Computed values

CuSrLaTeO6 (space group F-43m); DFT-PBE; volume: 13.3 Å³/atom
Au2In2SnSb (space group Pmm2); DFT-PBEsol; volume: 24.3 Å³/atom
Sn2PbSi5 (space group Cmm2); DFT (r2SCAN); volume: 25.6 Å³/atom
Pb2SO5 (space group C2/m); MACE-MPA-0 (machine-learned potential); volume: 16.8 Å³/atom; vs measured: volume = 15.39 Å³/atom (diffraction)
CsGeI2Br (space group Pmmm), -2% uniaxial strain parallel to [100]; DFT-PBEsol; volume: 37.0 Å³/atom
Ta2W3N5 (space group Cm), biaxially strained by +3% in the (010) plane; DFT (r2SCAN); volume: 10.9 Å³/atom
Ni2Al (space group P-3m1); EAM (force field); volume: 10.9 Å³/atom
GaAlSe3 (space group Imma); optB88-vdW; volume: 22.7 Å³/atom
InGaS2 (space group P-6m2); PBE+D3(BJ); volume: 23.9 Å³/atom
Sn7Si (space group P3m1); DFT-PBEsol; volume: 32.8 Å³/atom
InCuO (space group P2/c); DFT-PBEsol; volume: 16.9 Å³/atom
Li2InAl (space group Fm-3m); DFT-PBE; volume: 17.5 Å³/atom